First-principles data

formula & space group & case & theory & computed band gap [eV] & expt. \\
\hline
PbCo2La2 & R-3m & - & HSE06 & 0.00 & - \\
VLuF6 & Fm-3m & - & r2SCAN & 0.00 & - \\
Al2Au2Mg2Sr & R-3m & - & PBEsol & 0.00 & - \\
W3Se4STe & Cm & at 4 GPa & HSE06+D3(BJ) & 1.18 & - \\
C6H12 & P2_1/c & pressurized to 2 GPa & HSE06+D3 & 8.33 & - \\
SrAl2O4 & P21 & - & HSE06 & 5.96 & optical gap = 6.5 eV (onset of fundamental absorption in VUV spectra) \\
ordered Hg0.25Cd0.75S0.25Te0.75 & R3m & - & HSE06 & 0.61 & - \\
C7H8N4Te & P21 & -3% biaxial strain in the (010) plane, other dimensions held & r²SCAN+D3(BJ) & 1.62 & - \\
NaHSe & P21/m & - & HISS & 4.03 & - \\
ReTa3S6Se2 & Imm2 & under biaxial strain of -1.5% in the (010) plane & rVV10 & 0.00 & - \\
AuAg2RbS2 & C2/m & C2/m chemical order, 67% hetero-pairs & HSE06 & 2.78 & - \\
Sr2Y4Au4ZnAgIn6 & Imm2 & on the lattice of Ca2Y4Au4ZnAgIn6 & r²SCAN+rVV10 & 0.00 & - \\